In3Ag5O4 (Cmmm) / DFT (PBE) / D_calc: 7.425 g/cc / mean nearest-neighbor separation: 2.348 Å / unit-cell parameter a: 6.426 Å / unit-cell parameter b: 7.762 Å / unit cell dimension c: 8.499 Å / mean distance d_avg of the 2 nearest atoms from the Ag site: 2.488 Å
orthorhombic Fe2CoPd2Ni intermetallic (Amm2, no. 38) / DFT (PBE) / atomic volume: 13 Å^3/atom
monoclinic scandium gallium oxide ScGaO3 (Cm, no. 8), fixed ScAlO3 cell / r2SCAN+D3(BJ) / calculated lowest direct bandgap: 3.757 eV
K2NiF4-type Ba2ZrO4, uniaxial [110] strain of -1.5% / PET-OMAD-S+D3(BJ) (machine-learned potential) / atomic volume: 16 Å^3/atom [expt.: unstrained Ba2ZrO4 (I4/mmm): volume 17.16 Å³/atom (diffraction)]
K2TaNbO6 (Pm) / MACE-MPA-0 (machine-learned potential) / atomic volume: 13 Å^3/atom
Pt2NiGe2 (Amm2), at 7.5 GPa / DFT (r2SCAN) / D(E) averaged from about 0.2 eV below to about 0.2 eV above E_F: 0.373 states/eV per atom
tetragonal CoPtSn4 intermetallic (P4/mmm, no. 123) / MACE-MPA-0 (machine-learned potential) / bulk modulus B: 87 GPa
orthorhombic zirconium titanium silicide ZrTiSi2 (Pmn21, no. 31), (001) plane strained biaxially by +1%, remaining dimensions unchanged / DFT (PBEsol) / D(E) averaged from about 0.2 eV below to about 0.2 eV above E_F: 0.292 states/eV per atom / strain-induced change in total energy: 2.965 meV atom⁻¹ / avg. in-plane stress (+ = tension): 3.539 GPa
ZrRh (Pm-3m) / DFT (PBEsol) / bulk modulus B: 182 GPa
cubic rubidium antimonide Rb3Sb (Fm-3m, no. 225), under an applied pressure of 2 GPa / DFT (r2SCAN) (remark: without LO-TO splitting) / highest Γ-point phonon frequency: 99 1/cm
monoclinic Nb3MoS5Se3 (Cm, no. 8) / PBE+D3(BJ) / D_calc: 5.543 g/cc / mean nearest-neighbor separation: 2.470 Å / unit-cell parameter a: 24.89 Å / unit-cell parameter b: 3.313 Å / unit cell dimension c: 5.741 Å / lattice parameter β (conventional cell): 102.3 °
orthorhombic strontium cadmium tungsten oxide Sr2CdWO6 (Imm2, no. 44) / DFT (r2SCAN) / atomic volume: 14 Å^3/atom